Computed values

At the hybrid DFT (HSE06) level, the (10-11) surface of Ta2Nb2C3 (space group R-3m) (10.7 Å film) (remark: doubtful: it includes the strain energy of another functional's geometry) shows a surface energy of 3.21 J/m2.
According to vdW-DF2, Sr5Ca3Ni4 (space group P1) (remark: doubtful: it includes the strain energy of another functional's geometry) has an energy of mixing from Ca2Ni and Sr2Ni in the C2/m structure of 7.570 meV/atom.
According to r²SCAN+SOC, a lithium dopant on a ruthenium site in B2 RuSi (1-in-16 replacement) has a density of states within about 0.4 eV of the Fermi level of 0.183 states/eV per atom.
At the DFT-PBEsol level, a lead dopant on a copper site (site 2 of 3) in ordered CuGa₀.₅Al₀.₅O₂ (space group Imm2, #44) (1-in-8 replacement) shows a calculated widest gap near the Fermi level of 0.226 eV and a calculated gap between filled and empty levels of 0.000 eV. In the lab, undoped CuGa0.5Al0.5O2 (alloy, R-3m) shows a band gap of 2.84 eV (optical absorption).
According to DFT-PBEsol, the (11-20) surface of IrO3 (space group R-3c) (7.2 Å film) has a density of states within about 0.2 eV of the Fermi level of 0.488 states/eV per atom.
At the v2-sregTM level, W substituting for Mg (site 1 of 2) in Mg3V2O8 (space group Cmce) (1 in 6) shows a net spin moment of the cell of 4.003 μB.
At the hybrid DFT (HSE06) level, the (110) surface of TiNb2Mo3 (space group P4/mmm) (9.0 Å film) (remark: doubtful: it includes the strain energy of another functional's geometry) shows a surface energy of 2.59 J/m2.
According to hybrid DFT (HSE06), a slab cut parallel to the (112̄0) plane of BaSrPtSi (ca. 11 Å thick, in the ordered crystal's own setting, outermost Ba sites occupied by K) has a density of states within about 0.2 eV of the Fermi level of 0.542 states/eV per atom.
At the PET-MAD-S 1.6+D3(BJ) (machine-learned potential) level, a (100)-oriented surface of Rb₅Au₃O₂ (space group Pbam, #55) (7.3 Å thick film) shows a surface energy of 0.42 J/m2.
At the DFT-PBEsol level, CsRbPdH₂ (space group Cmcm, #63) shows a bulk modulus of 15 GPa.
At the DFT (r2SCAN) level, CoAuCuSn3 (space group P-3m1) shows a volume of 19.1 Å³/atom.
At the optPBE-vdW level, a neutral Zr vacancy in Zr4TaN4 (space group I4/m) (36-atom cell, from the pure elements) (remark: doubtful: it includes the strain energy of another functional's geometry) shows a formation energy of 3.47 eV.